First-principles data

- CuFI₂V in C2/m, at a pressure of 1.5 GPa: DFT-PBEsol net magnetic moment 0.00 μB/atom
- CoMn₂Ru in Pmmm: DFT-PBE net magnetic moment 1.32 μB/atom
- YBaCuRuO5 in P4mm, -0.8% biaxial strain in the (001) plane: DFT-PBEsol (remark: doubtful) net magnetic moment 0.03 μB/atom
- MoO₂ in Fm3̄m: r2SCAN+D3(BJ) net magnetic moment 0.67 μB/atom
- Mn7Co in Pmmm: DFT-PBE net magnetic moment 0.09 μB/atom
- CoO₄Rh₂ in Fd3̄m: DFT (r2SCAN) net magnetic moment 0.43 μB/atom
- CoGeKO₄ in Pna2₁: PBE+U net magnetic moment 0.00 μB/atom
- FeNi in R3̄m: DFT-PBEsol net magnetic moment 1.57 μB/atom; vs observed: Fe0.5Ni0.5 (alloy, Fm-3m): saturation moment per atom 1.69 μB (experimental value quoted from Swartzendruber et al.)